DFT results

1. potassium manganese iodide KMnI3 (P6_3/mmc): HSE06 calculated minimum direct energy gap 3.771 eV, highest spin moment of any atom 4.508 μ_B
2. tin zinc sulfide SnZnS2 (R-3m), +3% strain applied along the [0001] axis: rev-vdW-DF2 cell volume per atom 25.5 Å3/atom
3. LiInAsCl (R3m): MACE-MPA-0 (machine-learned potential) frequency of the lowest Γ-point optical mode (negative values denote imaginary frequencies) 63.74 1/cm
4. Pb3Hg3S3TeSe2 (P31m): HSE06 calculated minimum direct energy gap 1.180 eV
5. intermetallic Zr2PtAg (P4/mmm): PBEsol N(E) within ~0.2 eV of E_F 1.000 states/eV per atom, average band velocity magnitude at E_F 3.800 10⁵ m/s
6. ordered SnS0.5Se0.5 (P4/mmm), at the lattice parameters of Pb2SSe: LDA bulk modulus K 45 GPa
7. zinc monoxide (ZnO) (P4_2/mnm): r2SCAN cell volume per atom 12.3 Å3/atom [experimental value: ZnO (P63mc): volume = 11.90 Å³/atom (293 K, diffraction)]
8. sodium manganese oxide Na5Mn7O16 (P2/m): PBE+U total magnetic moment per atom 0.79 μB/atom
9. PbTaP2Cl (Ima2): PBEsol cell length a 9.923 Å, cell parameter along the b axis 6.723 Å, cell length c 6.697 Å, density 7.218 g cm⁻³, ⟨d_NN⟩ 2.480 Å
10. intermetallic LiAg2Sn (Fm-3m), at the lattice parameters of LiPd2Sn: r2SCAN ⟨d_NN⟩ 2.727 Å, mean distance between the silver site and the 8 closest atoms 2.727 Å
11. scandium aluminum gallium phosphide Sc2AlGaP4 (P4/mmm): PBEsol calculated E_g 0.00 eV
12. cubic lead(II) titanate: PBE cell volume per atom 12.5 Å3/atom [experimental value: PbTiO3 (P4mm): volume = 12.66 Å³/atom (90 K, diffraction)]
13. intermetallic MnFe2Ni9 (P4/mmm), (001) plane strained biaxially by +1%, remaining dimensions unchanged: WC N(E) within ~0.4 eV of E_F 0.793 states/eV per atom, spin polarization ratio near the Fermi energy -37.23 %, highest spin moment of any atom 3.331 μ_B
14. lithium scandium telluride LiScTe2 (R-3m): PBEsol cell volume per atom 25.0 Å3/atom
15. Cd3S2Se (P-3m1): PBEsol N(E) within ~0.2 eV of E_F 0.168 states/eV per atom, VRH shear modulus G 35.13 GPa, polycrystalline Young's modulus (Hill) 91.86 GPa, C11 123.6 GPa, C12 56.38 GPa, C13 58.55 GPa
16. inverse perovskite Ca3SnO, ε_biax = -0.75% in the (001) plane: PBE frequency of the lowest Γ-point optical mode (negative values denote imaginary frequencies) 111.7 1/cm